B2 NdMg: calculated and measured properties

Volume: lab: 29.23 Å³/atom (diffraction); 28.76 Å³/atom (diffraction); 28.96 Å³/atom (diffraction) | calculated: r2SCAN+rVV10 29.15 Å³/atom; DFT-PBE 29.38 Å³/atom; DFT-r2SCAN 29.54 Å³/atom